Crystal & Space group & Functional & Result & observed \\
\hline
CoRh4ZnGa2 & P4/mmm & r²SCAN & principal component of the electric field gradient at the cobalt site -13.3 ×10²¹ V/m²; Co quadrupolar asymmetry parameter ηQ 0.00; magnitude of the Co quadrupole coupling constant 135 MHz; highest NQR transition frequency for Co 28.9 MHz; principal component of the electric field gradient at the rhodium site 1.37 ×10²¹ V/m²; Rh quadrupolar asymmetry parameter ηQ 0.17 & - \\
CaRu₄Si₂ & Cmmm & r²SCAN & product of resistivity and electron mean free path along the least favourable axis 95.3 ×10⁻¹⁶ Ω m² & - \\
HfNiRhPd & Pmmm & r²SCAN & D(EF) 0.59 per eV per atom & - \\
SrLa3Ru & Cmmm & r²SCAN & interband imaginary permittivity ε″ at 3 eV 11; interband imaginary permittivity ε″ at 5 eV 3.8 & - \\
Zn4OF6 & P63mc & r2SCAN shifted to the HSE06 gap & long-wavelength index of refraction 1.65; high-frequency dielectric constant ε∞ 2.71; refractive index at 589 nm 1.66; birefringence in the long-wavelength limit 0.004; birefringence at 589 nm 0.003; Abbe's number 56 & - \\
Y₂OS₂ & P2₁/c & GW (G₀W₀@r2SCAN) & calculated smallest direct gap 4.21 eV; renormalisation factor Z at the valence-band maximum 0.78; quasiparticle weight at the conduction band minimum 0.81; calculated band gap in the presence of spin-orbit coupling 4.09 eV; calculated minimum direct band gap with spin-orbit coupling 4.20 eV & - \\
Ni₈Pt₂Sb & C2/m & r²SCAN & DOS at the Fermi level (SOC included) 1.17 per eV per atom & - \\
GdVO2(SeO3)2 & P21/m & HSE & calculated smallest direct gap 2.75 eV & - \\
Fr4BeBi2 & R-3m & r2SCAN+rVV10 & electron effective mass mn* (density of states) 0.21 m0; effective density of states for electrons at T = 300 K 2.3e+18 cm⁻³; energy separation between the two lowest conduction bands 1.42 eV; effective mass of holes 1.2 m0; hole density-of-states effective mass 2.6 m0; effective valence band density of states (300 K) 1e+20 cm⁻³ & - \\
cobalt monophosphide & Cmc2₁ & r²SCAN & V/N 11.7 Å³/atom & CoP (Pnma): volume 11.66 Å³/atom (diffraction) \\
Sc₃Zn₂Ga & P3̄m1 & r²SCAN & heat of formation -0.51 eV atom⁻¹ & - \\
KTl₂CrF₆ & Fm3̄m & HSE & calculated smallest direct gap 4.63 eV; calculated band gap in the presence of spin-orbit coupling 4.42 eV & - \\
BaHg₂ & P6/mmm & r²SCAN & G 6.1 GPa; modulus of elasticity in tension 16.9 GPa; lateral contraction ratio ν 0.39; density ρ 9.24 g/cm^3; bulk modulus −V(∂P/∂V) 20.6 GPa; universal anisotropy factor AU 1.6 & - \\
Y₃ZnN & Pm3̄m & r²SCAN & λ at the reflectance dip 690 nm; R at the reflectance dip 37 % & - \\
LaNiAgP₂ & P4/nmm & r²SCAN & principal component of the electric field gradient at the lanthanum site 2.12 ×10²¹ V/m²; La quadrupolar asymmetry parameter ηQ 0.00; magnitude of the La quadrupole coupling constant 10.6 MHz; highest NQR transition frequency for La 2.26 MHz; principal component of the electric field gradient at the nickel site -1.35 ×10²¹ V/m²; Ni quadrupolar asymmetry parameter ηQ 0.00 & - \\
LaMgPd4Sn2 & R-3m & r²SCAN & principal component of the electric field gradient at the lanthanum site -4.91 ×10²¹ V/m²; La quadrupolar asymmetry parameter ηQ 0.00; magnitude of the La quadrupole coupling constant 24.5 MHz; highest NQR transition frequency for La 5.24 MHz; principal component of the electric field gradient at the magnesium site 0.23 ×10²¹ V/m²; Mg quadrupolar asymmetry parameter ηQ 0.00 & - \\
NiIn2Te4 & P1 & r2SCAN+rVV10 & G 14.4 GPa; modulus of elasticity in tension 37.5 GPa; lateral contraction ratio ν 0.30; density ρ 5.91 g/cm^3; bulk modulus −V(∂P/∂V) 31.1 GPa; universal anisotropy factor AU 1.1 & - \\
CoIr₆Zn & C2/m & r²SCAN & K0 311 GPa & - \\
Mo₃Rh₂Pt₂ & P1̄ & r²SCAN & color coordinate L* 85; CIELAB a* (+ red, − green) 0.00; b* value 0.00; CIELAB chroma 1 & - \\
Ag₄NiF₆ & P4/mnc & HSE & calculated smallest direct gap 2.57 eV & - \\
Sr₂Ag₄ZnIn₃ & P4̄m2 & r²SCAN & mean net atomic charge of Sr from Bader analysis 1.42 e; mean net atomic charge of Ag from Bader analysis -0.67 e; mean net atomic charge of Zn from Bader analysis -0.02 e; mean net atomic charge of In from Bader analysis -0.05 e & - \\
ZrNbNiSi₂ & C2/m & r²SCAN & V/N 15.1 Å³/atom & - \\
Na₂CdSn & P6₃/mmc & r²SCAN & Re(ε) at 633 nm 16; Im(ε) at 633 nm 20 & - \\
PaSc₂Os₃ & P3̄m1 & r²SCAN & average QTAIM atomic volume of Pa 18.1 Å³; average QTAIM atomic volume of Sc 9.8 Å³; average QTAIM atomic volume of Os 23.2 Å³ & - \\
Hf3AlC & Cmcm & r²SCAN & DOS at the Fermi level (SOC included) 0.49 per eV per atom; cohesive energy Ec including the spin-orbit interaction 6.54 eV atom⁻¹ & - \\
Sr₄CoFeO₈ & Cmmm & HSE & calculated band gap Eg 1.30 eV & - \\
GaAsO3 & R3m & r²SCAN & r2SCAN Eg w/o SOC 3.41 eV & - \\
Li₂ScSbSe₄ & P2/m & r²SCAN & magnitude of the Sb quadrupole coupling constant 24.7 MHz; highest NQR transition frequency for Sb 7.41 MHz & - \\
BaAg₂TiF₈ & P2/m & r²SCAN & ratio of bulk to shear moduli (K/G) 3.09; vl 3.46 km s⁻¹; shear sound velocity 1.64 km s⁻¹; vm 1.85 km s⁻¹; Debye temperature 220 K; glass limit of κ_lat 0.60 W/(m K) & - \\
Ti2IrPd & Fm-3m & r²SCAN & calculated band gap Eg 0.00 eV & - \\
KSn₃Cl₇ & C2/m & r2SCAN+rVV10 & electron effective mass m* 0.57 m0 & - \\
CeVF₆ & C2/m & r2SCAN+U & heat of formation -3.76 eV atom⁻¹ & - \\